Calculated properties

rocksalt SrO in Fm-3m by PBEsol → hole effective mass mh* harmonically averaged over directions 0.820 mₑ
KBa2O6Br in Fm-3m by PBEsol+D3(BJ) → ΔHf -1.5 eV/atom
Hf2ZrNi4Ge2Si2 in Immm by r²SCAN+rVV10 → theoretical band gap 0.0 eV
LuScO3 in R3m by PBEsol → volume per atom 13 A^3/atom
Sr2UCoO6 in Fm-3m by PBEsol+SOC (remark: doubtful) → largest local magnetic moment (spin contribution) 0.652 Bohr magnetons, magnitude of the largest atomic orbital magnetic moment 0.255 Bohr magnetons
tetragonal TlInTe2 in I4/mcm, -3% (100) biaxial strain by r2SCAN → lattice constant c 7.062 Å, mass density 7.225 g cm⁻³, average nearest-neighbour interatomic distance 2.997 Å, shortest center-to-vertex distance in the Te coordination polyhedron 2.819 Å, distance from tellurium to the furthest atom in its first coordination sphere 2.819 Å, strain perpendicular to the (100) plane 2.829 %; vs expt.: unstrained TlInTe2 (I4/mcm): c = 7.181 Å
Zn2In2GaGe in P-1, P-1 order with 67% unlike pairs by PBEsol → density of electronic states g(E) within roughly 0.4 eV on either side of the Fermi level 0.366 states/eV per atom, polycrystalline shear modulus in the Voigt-Reuss-Hill approximation 17.10 GPa, Hill Young's modulus EH 46.83 GPa, frequency of the highest optical mode at Γ in the computed cell 188.9 cm^-1, energy relative to the ordered P1 structure 3.967 meV/atom, polycrystalline Poisson's ratio ν (Hill average) 0.369
Ti2Pd3NiGe3 in Amm2 by PBEsol → theoretical band gap 0.0 eV
MgPd4Au4 in I4/mmm by r2SCAN → density of electronic states g(E) within roughly 0.2 eV on either side of the Fermi level 0.381 states/eV per atom
ScRhSnAl4 in P4/mmm, -0.5% biaxial strain in the (100) plane by r²SCAN+SOC → density of electronic states g(E) within roughly 0.2 eV on either side of the Fermi level 0.296 states/eV per atom
MnFeSe2 in P-4m2, +3% uniaxial strain along [001], other dimensions held by rev-vdW-DF2 → theoretical band gap 0.0 eV
C12H14N4O2 in P2_1/c by r2SCAN → theoretical Eg (direct) 3.459 eV
In2Ga2P3Sb in Cm, (010) in-plane biaxial strain of +3%, no out-of-plane cell relaxation by GFN1-xTB (tight binding) → E(ε) − E(0) 20.46 meV/atom, direction-averaged in-plane stress σip (positive for tension) 4.064 GPa
Si2C3 in Imm2 by GFN1-xTB (tight binding) → density of electronic states g(E) within roughly 0.2 eV on either side of the Fermi level 0.203 states/eV per atom
BaAuZn2Pb in I4mm by r2SCAN → ΔHf -0.5 eV/atom
Ta3Mo5 in Imm2 by BEEF-vdW → ΔHf -0.2 eV/atom
LaFe4Al8 in I4/mmm, at 5 GPa by HSE06 → density of electronic states g(E) within roughly 0.4 eV on either side of the Fermi level 0.309 states/eV per atom, spin polarization P close to the Fermi level -26.78 %, largest local magnetic moment (spin contribution) 2.764 Bohr magnetons
Sr4PdAu3 in Pmm2 by TM (remark: doubtful: it includes the strain energy of another functional's geometry) → ΔHf -0.6 eV/atom
Sc3Ru2Ga in P4/mmm by PBEsol → ΔHf -0.6 eV/atom
Ag4Al3 in I4mm, +1.2% (001) biaxial strain by PBEsol → E(ε) − E(0) 1.727 meV/atom, direction-averaged in-plane stress σip (positive for tension) 1.009 GPa
Sr2BiTaO6 in C2/m, lattice fixed to that of Ba2BiTaO6 by HSE06@PBE → theoretical Eg (direct) 3.814 eV
Ni2Mo2Si3Ge in P4mm by PBEsol → volume per atom 13 A^3/atom
V in Im-3m by LDA → volume per atom 13 A^3/atom; vs expt.: volume 13.94 Å³/atom (diffraction)
Re2MoTe6 in C2/m by r²SCAN+rVV10 → mean Re-site bond distance (CN = 8) 2.816 Å
CaMgGe in P-62m by r2SCAN → ΔHf -0.6 eV/atom
Cs2Rb2KCuP2 in R-3m by PBEsol → electron band mass 0.23 mₑ
TiGeO4 in I-4, lattice fixed to that of SiGeO4 by CAM-B3LYP → theoretical band gap 9.4 eV
Nb4Mo3Co2 in P-3m1 by LDA → density of electronic states g(E) within roughly 0.2 eV on either side of the Fermi level 1.129 states/eV per atom, spin polarization P close to the Fermi level 1.70 %, largest local magnetic moment (spin contribution) 0.715 Bohr magnetons
Co3Ga in Pm-3m by r2SCAN → magnetic moment per atom 1.1 μB/atom
Cs4RbAuO2Se in P4/mmm by r2SCAN → volume per atom 37 A^3/atom
Pt3Ni3Ge4 in Cm by MS1 (remark: doubtful: it includes the strain energy of another functional's geometry) → ΔHf -0.4 eV/atom
cubic CaSiO3 perovskite, -2.25% (001) biaxial strain by rMGGAC (remark: doubtful: the run may have ended in a false, metastable or unconverged electronic or spin state) → theoretical Eg (direct) 6.789 eV